Calculated properties

monoclinic MnFe2CoPd2 (P2/m, #10) was studied in PET-OMat-S (machine-learned potential), where its compression modulus equals 158 GPa.

orthorhombic In4N3As (Amm2, #38) ((010)-plane biaxial strain: -2%) was studied in PET-OMAD-S (machine-learned potential), where its E(ε) − E(0) equals 6.925 meV/atom and its average in-plane stress (σxx + σyy)/2 (tensile > 0) equals -2.933 GPa.

tetragonal NaMnBi (P4/nmm, #129) ((110) biaxial strain, ε∥ = +1.5%, ε⊥ = 0) was studied in TASK, where its hole effective mass (harmonic mean over directions) equals 0.316 m_0 and its largest atomic spin magnetic moment equals 4.352 μB. In the lab, unstrained NaMnBi (P4/nmm) shows an ordered moment of 4.5 μB (powder, for Mn, 16 K, neutron diffraction).

Within PET-OMat-S+D3(BJ) (machine-learned potential), quartz (silica) (P3121, #152) ((0001)-plane biaxial strain: -2%) is found to have a min. optical phonon freq. at Γ (imag. as negative) of 133.4 1/cm.

Within PET-OMat-S (machine-learned potential), Co7Cu3 (Amm2) is found to have a min. optical phonon freq. at Γ (imag. as negative) of 70.01 1/cm.

Within MACE-MPA-0 (machine-learned potential), Hf5NbC6 (C2/m) (+2% biaxial strain in the (001) plane) is found to have an E(ε) − E(0) of 18.18 meV/atom and an average in-plane stress (σxx + σyy)/2 (tensile > 0) of 11.38 GPa.

Within GGA-PBEsol, cubic CoPd (Pm-3m, #221) is found to have an average DOS within approximately ±0.2 eV of the Fermi level of 1.635 states/eV per atom, a mean Fermi speed of 2.394 10⁵ m/s, a spin polarisation near the Fermi level of -88.18 %, a largest atomic spin magnetic moment of 2.025 μB and a total energy with respect to the P-6m2 structure of 104.1 meV/atom. Experiment gives Co0.5Pd0.5 (alloy, Fm-3m) an ordered moment of 1.97 μB (for Co, magnetic diffuse neutron scattering).

Within GGA-PBEsol, Cd2SSe (Cm) (Cm order with 44% unlike pairs) (remark: doubtful: it includes the strain energy of another functional's geometry) is found to have a heat of formation of -0.58 eV per atom.

Within AM05, tetragonal MnFeAl2Sn2 (P-4m2, #115) ((001)-plane biaxial strain: -1.2%) is found to have an average DOS within approximately ±0.2 eV of the Fermi level of 0.774 states/eV per atom, a spin polarisation near the Fermi level of -58.70 %, a largest atomic spin magnetic moment of 1.878 μB, an E(ε) − E(0) of 3.274 meV/atom and an average in-plane stress (σxx + σyy)/2 (tensile > 0) of -2.733 GPa.

Within CHGNet 0.3.0 (machine-learned potential), rhombohedral Al2NP (R3m, #160) ((0001) biaxial strain, ε∥ = +1.5%, ε⊥ = 0) (remark: doubtful: it relaxed to a cell whose proportions differ from the given one's by over 8%) is found to have an E(ε) − E(0) of 4.007 meV/atom and an average in-plane stress (σxx + σyy)/2 (tensile > 0) of 2.670 GPa.

Within SevenNet-0 (machine-learned potential), HfZrGe2O8 (Pm) is found to have a heat of formation of -2.47 eV per atom.

Within HSE, a sheet of WTe2 is found to have a theoretical band gap of 1.67 eV.

Within GGA-PBE, CaHBO3 (P21/c) (-2% biaxial strain in the (001) plane) (remark: doubtful) is found to have a hole effective mass (harmonic mean over directions) of 3.863 m_0.

cubic NbMo (Pm-3m, #221) was studied in AM05, where its average DOS within approximately ±0.2 eV of the Fermi level equals 0.579 states/eV per atom.

Within GFN1-xTB (tight binding), α-tungsten is found to have a cell volume per atom of 17.1 Å^3/atom. Measurements on it find a volume of 15.85 Å³/atom (diffraction).

trigonal Ag3Cu4Al3 (P3m1, #156) ((0001) biaxial strain, ε∥ = +4.5%, ε⊥ = 0) was studied in r²SCAN, where its average DOS within approximately ±0.2 eV of the Fermi level equals 0.249 states/eV per atom and its average in-plane stress (σxx + σyy)/2 (tensile > 0) equals 8.920 GPa.

orthorhombic MgHgZnTe3 (C222, #21) was studied in SevenNet-l3i5+D3(BJ) (machine-learned potential), where its compression modulus equals 41 GPa.

tetragonal Os2Fe3C (P41212, #92) was studied in GGA-PBE, where its length of lattice vector a equals 6.511 Å and its cell parameter along the c axis equals 6.491 Å.

Within GGA-PBEsol, rhombohedral Co3NiSi4 (R3, #146) (at the lattice parameters of Co3PtSi4) is found to have an average DOS within approximately ±0.2 eV of the Fermi level of 0.420 states/eV per atom.

Within SevenNet-0 (machine-learned potential), tetragonal SnHfO3 (I4/m, #87) is found to have a min. optical phonon freq. at Γ (imag. as negative) of -50.48 1/cm.

orthorhombic Ca2In2O5 (Pmm2, #25) was studied in GGA-PBE, where its electron effective mass equals 0.28 m_0.

MgZnO2 (Pmn21) (-2% biaxial strain in the (001) plane) was studied in GGA-PBEsol, where its cell volume per atom equals 11.6 Å^3/atom.

Within GGA-PBEsol, monoclinic HfTi2O6 (C2, #5) (remark: without LO-TO splitting) is found to have a top zone-centre optical mode of 973 1/cm.

Within MACE-MPA-0 (machine-learned potential), rhombohedral YBiCr2O6 (R3, #146) is found to have a cell volume per atom of 12.9 Å^3/atom.